First-principles data

half-Heusler VCoSb, (110) facet / r2SCAN+rVV10 / surface energy σ: 1.5 J/m²
Y2Cu2O5 (Pna21) / r2SCAN+U / ΔHf: -2.5 eV per atom [experiment: formation enthalpy = -2210 kJ/mol (powder, 298.15 K)]